crystal, symmetry, system, functional, remark, result, measured
Cd5TeSe4, "P3m1, #156", -, G0W0 from r2SCAN (with r2SCAN's spin-orbit coupling added), -, calculated lowest direct energy gap at the G0W0 level including spin–orbit interaction 0.78 eV; calculated minimum direct gap minus fundamental gap from G0W0 with spin-orbit coupling 0.00 eV, -
intermetallic CaCoIn5, "P4/mmm, #123", -, GGA-PBEsol, -, magnetic moment 0.0 μB/atom, -
HgCd4Te5, R3m, -, HSE, -, calculated band gap 1.0 eV, "HgCd4Te5 (alloy, F-43m): band gap = 1.05 eV (300 K, optical transmission)"
Cu2SiSeS2 (0 1 1), "Imm2, #44", -, r²SCAN, may be polar, surface energy per unit area 0.4 J m-2, -
thallium scandium selenide (TlScSe2), "R-3m, #166", -, the RPA on a reaction (on r2SCAN's orbitals), -, RPA energy of the decomposition reaction yielding solid selenium 1.87 eV per Se atom, -
intermetallic LaTi2Rh2 (0 0 1), "I4/mmm, #139", -, r²SCAN, -, surface energy per unit area 1.4 J m-2, -
intermetallic ScFe4Al8 (2 1 1), "I4/mmm, #139", -, r²SCAN, -, surface energy per unit area 2.0 J m-2, -
bismuthinite (bismuth sulphide), "Pnma, #62", (1 0 0) face, r2SCAN+rVV10, -, surface energy per unit area 0.3 J m-2, -
Ti2TaMo2, R-3m, -, r²SCAN, -, ΔH_f -0.1 eV atom⁻¹, -
potassium tantalum oxide (K4Ta3O10), "I4/mmm, #139", -, r²SCAN, -, modulus of rigidity (G) 67 GPa; Young's modulus 169 GPa, -
TiCrMn, Amm2, (111) surface, r²SCAN, -, surface energy per unit area 2.3 J m-2, -
MgGeTeO6, "P-31c, #163", -, HSE, -, calculated band gap 4.7 eV, -
intermetallic LaCoSn2, "Cmcm, #63", spin-restricted, r²SCAN, -, average volume per atom 23 Å^3/atom, -
zinc-blende boron monophosphide, -, -, diffusion Monte Carlo on cohesion (with LDA's fixed nodes), -, cohesive energy E_coh from diffusion quantum Monte Carlo 5.199 eV atom⁻¹, cohesive energy = 5.2 eV per atom (zincblende)
tantalum chromium boride (Ta2Cr3B4), "C2/m, #12", -, r²SCAN, -, bulk modulus 247 GPa, -
Ti2S3 (dititanium trisulfide), "C2/m, #12", (0 0 1) face, r²SCAN, -, work function φ 3.8 eV, -
sodium actinium sulfide (NaAcS2), "R-3m, #166", (10-17) face, r2SCAN+rVV10, -, surface energy per unit area 0.6 J m-2, -
rubidium zirconium telluride (Rb2ZrTe3), "P21/c, #14", -, r2SCAN+rVV10, -, calculated band gap 0.5 eV, -
Ni2V4O9, Cc, -, HSE, -, calculated min. direct gap 1.99 eV; volumetric mass density 5.23 g/cc; formation energy with respect to competing phases 26 meV/atom, -
Cu2CdGeTe2S2, "C2, #5", -, HSE, -, magnetic moment 0.0 μB/atom, -
FeRh3Al4, P4/mmm, -, r²SCAN, -, volumetric mass density 7.58 g/cc; formation energy with respect to competing phases 13 meV/atom; atomisation energy per atom 5.34 eV atom⁻¹; DOS at E_F 0.15 per eV per atom, -
lead gallium oxide (PbGa2O4), "Ama2, #40", -, r²SCAN, -, calculated hydrostatic band-gap deformation potential (∂E_g/∂ ln V) 2.18 eV; pressure coefficient of the energy gap (dE_g/dp) -32.8 meV per GPa; calculated dE_g^dir/d ln V 2.01 eV, -
Th3P4-type Nd3S4, -, -, r²SCAN, 4f moments left out, magnetic moment 0.0 μB/atom, -
cubic perovskite rubidium calcium trifluoride, -, -, HSE, -, calculated min. direct gap 8.90 eV, band gap = 10.9 eV